{"compound": "Ga4Mn", "space_group": "Im-3m, No. 229", "method": "PBEsol", "a-axis length [Å]": 5.535, "density [g cm⁻³]": 6.537, "mean nearest-neighbour distance [Å]": 2.397, "min. Mn–1NN distance [Å]": 2.397, "maximum distance from Mn to its first-shell neighbors [Å]": 2.397, "lab value": "a = 5.596 Å (cubic PtHg4 type, 300 K, powder X-ray diffraction)"}
{"compound": "MoTi", "space_group": "R-3m, No. 166", "method": "AM05", "electronic density of states near the Fermi level (within about 0.2 eV) [states/eV per atom]": 1.262, "⟨v_F⟩ [10⁵ m/s]": 4.257}
{"compound": "AlGaP2", "space_group": "P-4m2, No. 115", "system": "(001)-plane biaxial strain: +1%", "method": "MACE-MPA-0 (machine-learned potential)", "E_strained − E_unstrained [meV atom⁻¹]": 1.492, "mean biaxial stress (tension positive) [GPa]": 1.140}
{"compound": "SbBN2", "space_group": "P-3m1", "method": "rev-vdW-DF2", "hole effective mass (harmonic mean over directions) [m_e]": 0.593}
{"compound": "C15 Ir2La", "method": "PBE", "remark": "doubtful", "electronic density of states near the Fermi level (within about 0.2 eV) [states/eV per atom]": 0.553}
{"compound": "Sn2Cu2Ag3Pd", "space_group": "Pm, No. 6", "system": "(100)-plane biaxial strain: +0.5%", "method": "PBEsol", "maximum distance from Pd to its first-shell neighbors [Å]": 3.046, "strain along the (100) plane normal [%]": -0.579}
{"compound": "HgSiN2", "space_group": "P3m1, No. 156", "system": "at a pressure of 7.5 GPa", "method": "AM05", "remark": "doubtful", "electronic density of states near the Fermi level (within about 0.2 eV) [states/eV per atom]": 0.078}
{"compound": "AlB3N4", "space_group": "Imm2, No. 44", "method": "PBE+D3", "theoretical min. direct gap [eV]": 2.956}
{"compound": "NbCuO3", "space_group": "R3c, No. 161", "method": "r2SCAN", "E_f [eV atom⁻¹]": -2.2}
{"compound": "Ruddlesden-Popper Ba2PbO4", "space_group": "I4/mmm", "method": "PBEsol", "mean atomic volume [Å^3/atom]": 18, "lab value": "volume 17.44 Å³/atom (diffraction)"}
{"compound": "stishovite (silica)", "system": "at a pressure of 4 GPa", "method": "BKS (force field)", "mean atomic volume [Å^3/atom]": 8, "lab value": "SiO2 (P42/mnm) at ambient pressure: volume 7.76 Å³/atom (diffraction)"}
{"compound": "CaSnH4", "space_group": "P-6m2", "method": "PET-MAD-S 1.6 (machine-learned potential)", "remark": "doubtful: it relaxed to a cell whose proportions differ from the given one's by over 8%", "lowest q = 0 optical phonon frequency ν_opt (minus sign if imaginary) [cm^-1]": -393.4}
{"compound": "Ru2Si", "space_group": "P63/mmc, No. 194", "system": "at the lattice parameters of Ni2Si", "method": "r2SCAN", "electronic density of states near the Fermi level (within about 0.2 eV) [states/eV per atom]": 0.954}
{"compound": "LaLuO3", "space_group": "Pnma", "system": "-3% uniaxial strain along [010]", "method": "PBE", "a-axis length [Å]": 6.058, "b [Å]": 8.147, "lattice parameter c [Å]": 5.872, "density [g cm⁻³]": 8.293, "mean nearest-neighbour distance [Å]": 2.229, "min. Lu–1NN distance [Å]": 2.183}
{"compound": "SnMg2SiAs4", "space_group": "I-4, No. 82", "system": "-3% biaxial strain in (110), no Poisson relaxation", "method": "PBEsol", "mean nearest-neighbour distance [Å]": 2.411, "min. Mg–1NN distance [Å]": 2.539, "maximum distance from Mg to its first-shell neighbors [Å]": 2.584}
{"compound": "In2TeSe", "system": "2D form, -1% in-plane biaxial strain", "method": "PBE", "lowest q = 0 optical phonon frequency ν_opt (minus sign if imaginary) [cm^-1]": 36.15}
{"compound": "TiHf3N2", "space_group": "Amm2, No. 38", "system": "+2.4% [001] uniaxial strain", "method": "r2SCAN", "electronic density of states near the Fermi level (within about 0.2 eV) [states/eV per atom]": 0.410}
{"compound": "indium monosulfide (InS)", "system": "2D form, uniaxial ΔL/L_0 = -1.5% along the in-plane direction orthogonal to a shortest lattice vector", "method": "PBE", "electron band mass [m_e]": 0.25}
{"compound": "SnGaInO5", "space_group": "P2/m, No. 10", "method": "HSE06", "theoretical min. direct gap [eV]": 2.923}
{"compound": "tungsten trisulfide (WS3)", "space_group": "P4/ncc, No. 130", "method": "PBE", "relative total energy (P6/mmm phase taken as zero) [meV atom⁻¹]": -272.6}
{"compound": "SnHfS4", "space_group": "P-3m1, No. 164", "system": "at a pressure of 2 GPa", "method": "PBE0", "theoretical min. direct gap [eV]": 3.203}
{"compound": "Si2GeC", "space_group": "P-4m2", "system": "-1.6% uniaxial strain along [110]", "method": "LDA", "mean atomic volume [Å^3/atom]": 15}
{"compound": "EuPdCdZn", "space_group": "F-43m", "method": "MACE-MPA-0 (machine-learned potential)", "lowest q = 0 optical phonon frequency ν_opt (minus sign if imaginary) [cm^-1]": 55.12}
{"compound": "PtPdSi", "space_group": "P63/mmc", "method": "r2SCAN", "electronic density of states near the Fermi level (within about 0.2 eV) [states/eV per atom]": 0.507}
{"compound": "C3Si2", "space_group": "R3m", "system": "-2% biaxial strain in the (11-20) plane", "method": "GFN1-xTB (tight binding)", "E_strained − E_unstrained [meV atom⁻¹]": 12.93, "mean biaxial stress (tension positive) [GPa]": -10.40}
{"compound": "Mg2GeSnO6", "space_group": "Cc", "system": "+1.5% biaxial strain in the (100) plane, other dimensions held", "method": "AM05", "hole effective mass (harmonic mean over directions) [m_e]": 5.138}
{"compound": "PtHfSe10", "system": "2D form", "method": "LDA", "electronic density of states near the Fermi level (within about 0.2 eV) [states/eV per atom]": 0.365}
{"compound": "B2NP", "space_group": "R3m, No. 160", "system": "(0001)-plane biaxial strain: +1.5%", "method": "PBE", "mean atomic volume [Å^3/atom]": 9}
{"compound": "SnTiCa2O6", "space_group": "Fm-3m, No. 225", "method": "PBE", "remark": "doubtful", "electron band mass [m_e]": 2.16}
{"compound": "MoW3S8", "space_group": "P-6m2, No. 187", "system": "(0001)-plane biaxial strain: +1.5%", "method": "PBE+D3(BJ)", "mean atomic volume [Å^3/atom]": 18}
{"compound": "Al4Cu3Ag3La2", "space_group": "Amm2, No. 38", "system": "-1.6% [010] uniaxial strain", "method": "PBE", "electronic density of states near the Fermi level (within about 0.4 eV) [states/eV per atom]": 0.452, "E_strained − E_unstrained [meV atom⁻¹]": 1.498, "uniaxial stress (tension positive) [GPa]": -1.717}
{"compound": "Ga2TeSe", "space_group": "P-6m2", "system": "at 8 GPa", "method": "LDA", "mean atomic volume [Å^3/atom]": 23}